Compound	Symmetry	lab value	Theory	Calculated smallest valence-to-conduction band separation at the same k-point [eV]
AgSbS2	Fdd2	AgSbS2 (miargyrite, monoclinic, Cc): band gap = 1.72 eV (powder, diffuse reflectance spectroscopy)	HSE06	1.13